Formula	Space group	Case	experiment	Theory	Result
ordered HgS₀.₅Se₀.₅	P3m1, trigonal	(112̄0) face, thickness t = 6.4 Å	-	PBEsol	IP 5.69 eV
full-Heusler FeCo₂Si	-	(110) face, thickness t = 6.0 Å	-	PBE	γ_surf 1.95 J/m^2
AgLiTe	F4̄3m, cubic	(110) face, thickness t = 11.5 Å	-	PBEsol	mean NN distance 2.759 angstrom; distance between the top and bottom atomic planes of the slab 9.599 angstrom; minimum nearest-neighbour distance 2.712 angstrom
IrMoO5	Amm2	(110) surface, 6.8 Å film	-	PBEsol	calculated Eg 0.00 eV
BiNaS₂	R3̄m, rhombohedral	(112̄0) face, thickness t = 4.0 Å	-	PBE	E_vac − E_CBM 2.50 eV
CrLiSSe	R3m, rhombohedral	neutral sulfur vacancy (V_S), 28-atom supercell, referenced to the pure elements	-	PBE	energy of formation 3.01 eV
NbSiC₂	P3m1, trigonal	-	-	PBE	average volume per atom 12.4 Å^3/atom
fluorite CdF2	Fm-3m	(111) surface, 19.0 Å film	CdF2 (fluorite, Fm-3m): electron affinity 4 eV (single crystal, photoemission yield)	HSE06@PBE	E_vac − E_CBM 4.98 eV
Al₃CuPt	P3m1, trigonal	neutral copper vacancy (V_Cu), supercell of 30 atoms	-	PBE	average outward relaxation of the first-neighbor shell around the defect -0.044 angstrom; maximum host-atom displacement 0.113 angstrom
Ta₂ZrC₃	Pmmn, orthorhombic	(010) face, thickness t = 6.8 Å	-	r²SCAN	vacuum work function 3.39 eV
MoSSe	C2/m, monoclinic	two-dimensional (2D) nanosheet, 2-layer slab	-	rev-vdW-DF2	E_vac − E_CBM 4.33 eV
Sb₂SeTe₂	R3m, rhombohedral	two-dimensional (2D) nanosheet, 1-layer	bulk Sb2SeTe2 (alloy, R-3m): band gap 0.24 eV (300 K, infrared transmission)	HSEsol	calculated Eg 1.12 eV